Simulation summary

Crystal	Space group	System	Theory	Atomic volume [Å^3/atom]	expt.
Br4 Hg1 Rb2	P2₁/m, #11	-	r²SCAN+rVV10	36.4	-
Na1 P1	P2₁/c, #14	-	PBE	21.2	Na1 P1 (P212121): volume = 21.60 Å³/atom (diffraction)
Ag3 Cu1 F6	P1̄, #2	-	r²SCAN+rVV10	13.0	-
Cr1 F6 Rb2 Zn1	P4/mbm, #127	-	r²SCAN+U	14.5	-
Pa1 Se3 Tl1	P6₃mc, #186	-	r²SCAN+rVV10	32.7	-
Mn1 V7	Im3̄m, #229	-	PBEsol	12.5	-
B1 Ir1 Ta1	Pnma, #62	-	PBE	12.7	-
Bi3 Cs6 Ga1	P2₁/m, #11	-	r²SCAN+rVV10	45.5	-
Cu2ZnSiTe4	I-4	-	r²SCAN+rVV10	26.2	-
Cr2SbAsO6	R3	-	r²SCAN+rVV10	13.6	-
Ba3Ag2O5	Immm	-	r2SCAN	17.6	-
Ca1 Ni2 Zn3	P6/mmm, #191	-	r2SCAN	15.4	-
Ag1 I3 Pb1	R3̄, #148	-	r²SCAN+rVV10	38.4	-
Au1 Zn1	P2₁3, #198	-	PBE	16.4	Au1 Zn1 (Pm-3m): volume = 15.58 Å³/atom (diffraction)
Ba1 Mn4 P4 Ra1	P4/mmm, #123	-	r2SCAN	21.8	-
Ca2MgP2	Pmmn	-	r2SCAN	23.3	-
Ge1 Li2 Mg1 S4	Pc, #7	-	r2SCAN	21.0	-
Mn1 Sr4 Te5	R3̄m, #166	-	r2SCAN	35.0	-
Co1 Pd2	Immm, #71	-	r2SCAN	13.9	-
Mg2 Mn1 O3	P2/c, #13	-	r²SCAN+U	9.9	-
Pr1 Rb1 Te4	P4/nbm, #125	-	PBE	38.1	volume = 36.39 Å³/atom (diffraction)
VO2	I41/amd	no spin	r2SCAN	10.5	VO2 (P21/c): volume = 9.79 Å³/atom (diffraction)
Ca1 Mn1 O3	R3̄c, #167	-	r2SCAN	10.2	-
Ag3 Co2 F7	Fmm2, #42	-	r²SCAN+U	13.4	-